At the a fit to the RPA's screening (on r2SCAN's bands) level, PbAl2O4 [Cmcm] shows an inverse screening length of 1.30 Å⁻¹.
According to r2SCAN meta-GGA, BaMg(CO3)2 [R-3c, rhombohedral] has an atomic volume of 12 Å³ per atom. In the lab, BaMg(CO3)2 (R32) shows a volume of 12.19 Å³/atom (diffraction).